Crystal & Symmetry & Case & Theory & Remark & Calculated energy gap [eV] & experiment \\
\hline
MgZn2O3 & I-4m2 & at 5 GPa & M06-SX & - & 3.6 & MgZn2O3 (alloy, P63mc): band gap 3.99 eV (film, optical transmission) \\
TiZrSb & P4/nmm & - & OFR2 & - & 0.0 & - \\
HgZnGe$_2$Bi$_4$ & I$\bar{4}$ & - & hybrid DFT (HSE06) & - & 0.0 & - \\
NbTiSiGe3 & C2 & - & DFT (r2SCAN) & - & 0.0 & - \\
PtSn$_2$S$_3$Se$_3$ & Cm & (001) plane strained biaxially by -1% & hybrid DFT (HSE06) & - & 1.6 & - \\
IrZr$_5$ & Cmmm & at the lattice parameters of Nb$_5$Ir & hybrid DFT (HSE06) & - & 0.0 & - \\
SrAs$_2$Se$_4$ & P1 & - & evGW0@r2SCAN & - & 2.0 & - \\
KCsSbF$_6$ & P3m1 & - & DFT (LDA) & - & 0.0 & - \\
YCd2SbO6 & R3 & +2.25% shear strain between [0001] and [11-20] & DFT (r2SCAN) & - & 2.5 & - \\
MoHf$_2$SiC$_4$ & P3m1 & - & hybrid DFT (HSE06) & - & 0.0 & - \\
Sr2In2O5 & C2/m & - & optB88-vdW & - & 1.7 & - \\
RbGeSbI$_6$ & P312 & - & DFT (r2SCAN) & - & 2.6 & - \\
NbP$_2$ & C2/m & +3.6% strain along the [010] axis, no transverse cell relaxation & hybrid DFT (HSE06) & - & 0.0 & - \\
V$_2$TaC$_2$ & R$\bar{3}$m & - & PBEsol+DMFT & - & 0.0 & - \\
HfAg5 & P4/mmm & - & PBEsol+SOC & - & 0.0 & - \\
GaSc$_3$O$_6$ & Cmc2$_1$ & under an applied pressure of 12 GPa & hybrid DFT (HSE06) & - & 5.9 & - \\
ordered IrIn$_{0.5}$Ga$_{0.5}$ & P4/mmm & - & optPBE-vdW & - & 0.0 & - \\
Cu$_6$NiPt & P4/mmm & - & DFT (LDA) & - & 0.0 & - \\
NiSrBr$_6$ & R$\bar{3}$m & - & hybrid DFT (HSE06) & doubtful: it relaxed to a cell whose proportions differ from the given one's by over 8% & 1.0 & - \\
Ge$_2$MnSe$_4$ & R$\bar{3}$m & under an applied pressure of 3 GPa & PBEsol+DMFT & - & 0.0 & - \\
CaO$_2$ & Immm & (100) plane strained biaxially by -1.5% & DFT (r2SCAN) & - & 2.5 & - \\
Sr3Ga2O6 & I4/mmm & - & GW (G0W0@r2SCAN) & - & 2.9 & - \\
Ti3Cu4Sn2 & P-62m & - & optB88-vdW & - & 0.0 & - \\
AlTiC & P4/nmm & - & DFT-PBEsol & - & 0.0 & - \\
CoPdSi & F-43m & on the lattice of IrPdSi & r2SCAN+rVV10 & - & 0.0 & - \\
Sc$_2$RbCl$_7$ & Cmmm & (001) plane strained biaxially by +1.5% & GW (G0W0@HSE06) & - & 5.5 & - \\
Rb2Ba2BiSb & P-4m2 & on the lattice of K2Ba2BiSb & PBE0 & - & 2.0 & - \\
BiHgCsF$_6$ & P3 & - & GW (G0W0@HSE06) & - & 5.5 & - \\
Ti$_2$InTlO$_7$ & C2 & - & DD-RSH-CAM & - & 4.7 & - \\
Mg$_2$SrO$_3$ & Immm & - & DD-r2SCANH & - & 6.4 & - \\
MoTiNb$_2$ & Cmm2 & - & hybrid DFT (HSE06) & - & 0.0 & - \\
Mg2NF & I41/amd & at 20 GPa & DFT (r2SCAN) & - & 3.5 & - \\